CrOsO4 in I4_1md, #109 by HSE → calculated minimum direct energy gap 1.18 eV
LiNd2RuO6 in P2_1/c, #14 by r²SCAN → rigidity modulus 62 GPa, Young's modulus (Y) 160 GPa
TbInZrS5 in Pnma, #62 by r²SCAN+rVV10 → formation enthalpy -1.6 eV per atom
CdAs2 in I4_122, #98 by HSE → calculated minimum direct energy gap 1.50 eV, calculated SOC-corrected band gap 0.92 eV, density ρ 5.69 g/cm³, signed distance to the hull of all other phases (positive above) 6 meV per atom; vs observed: band gap 1.0 eV (298 K), density 5.86 g/cm³ (293 K)
Sc3MoN4 in P2/c, #13 by HSE → calculated bandgap energy 1.3 eV
ZrN in P6_3/mmc, #194 by GGA-PBEsol → V/N 12 A^3/atom; vs observed: ZrN (Fm-3m): volume 11.99 Å³/atom (diffraction)
ZrFeSn2 in Pmma, #51 by r²SCAN → formation enthalpy -0.3 eV per atom
VPd2Au in I4/mmm by r²SCAN → V/N 15 A^3/atom
Ti2Nb8Te3Se13 in P3m1, double counting: fixed, kelvin: 600 by PBEsol+DMFT at 600 K with a fixed double counting, paramagnetic → charge gap of the paramagnetic DMFT solution 0.0 eV, DMFT quasiparticle mass enhancement m*/mb 2.00, DMFT Sommerfeld coefficient per mole of formula units 41.6 mJ/(mol K²), max. long-lived local moment mz (DMFT, PM phase) 0.90 Bohr magnetons, largest DMFT instantaneous local moment m_inst along the spin quantisation axis 1.72 Bohr magnetons
YRhTiO5 in Cmc21 by r²SCAN → net spin moment 0.0 μB/atom
Cu3FeO3 in Pca2_1, #29 by r²SCAN+U → density ρ 5.11 g/cm³, signed distance to the hull of all other phases (positive above) 80 meV per atom
Ir4O7 in Imma, no spin by r²SCAN → V/N 11 A^3/atom
SrGa2GeSiO8 in C2/c, #15 by r²SCAN → V/N 15 A^3/atom
Ga3CrTe6 in P-31m, #162 by HSE06+D3 → V/N 28 A^3/atom
CaCd2Cl6 in P-31m, #162 by r²SCAN → formation enthalpy -1.8 eV per atom
MoFeSi in Pnma, #62, double counting: fixed, bands: r2scan, kelvin: 600 by r²SCAN+DMFT at 600 K with a fixed double counting, paramagnetic → charge gap of the paramagnetic DMFT solution 0.0 eV, max. long-lived local moment mz (DMFT, PM phase) 0.80 Bohr magnetons
GaReI6 in P21/m by r²SCAN+rVV10 → calculated minimum direct energy gap 1.05 eV
Mg3NBr in R3m, #160 by HSE → calculated bandgap energy 0.0 eV
MnNbMo6S16 in P-6m2 by r²SCAN → V/N 19 A^3/atom
LaAgMgSe3 in Pnma, #62 by r²SCAN+rVV10 → V/N 24 A^3/atom
V2MoS6 in P6_3/mmc, #194 by r²SCAN+rVV10 (remark: the magnetic order is undecided) → net spin moment 0.0 μB/atom
CaMgNb2O6 in P4_2/nmc, #137 by r²SCAN → formation enthalpy -2.9 eV per atom
KGa2Te6Cl9 in P1, #1 by r²SCAN+rVV10 → net spin moment 0.0 μB/atom
Zn3WO5 in Pmc2_1, #26 by r²SCAN → V/N 11 A^3/atom
CaO in F-43m, #216 by r²SCAN → density ρ 2.63 g/cm³, cohesion energy 5.43 eV per atom; vs observed: CaO (Fm-3m): cohesive energy 1062.5 kJ/mol (298 K, enthalpy of atomisation at 298.15 K); CaO (cubic, Fm-3m): density 3300 kg/m³ (293 K)
Y2NbS5 in Pnnm, #58 by r²SCAN+rVV10 → density ρ 4.48 g/cm³, signed distance to the hull of all other phases (positive above) 97 meV per atom, cohesion energy 5.73 eV per atom
B20 MnSi (100) by GGA-PBEsol → work function φ 4.4 eV
HoCr2O5 in Cmcm, #63 by r²SCAN+U → rigidity modulus 63 GPa, Young's modulus (Y) 167 GPa
Fe2CrVO6 in R3 by r²SCAN+U → formation enthalpy -2.1 eV per atom
FeNiAs2 in P2_1/m, #11 by r²SCAN → bulk modulus B0 103 GPa
VNi6Si in P4/mmm, #123 by r²SCAN → bulk modulus B0 238 GPa
YNiCoO4 in P-1 by r²SCAN+U → V/N 11 A^3/atom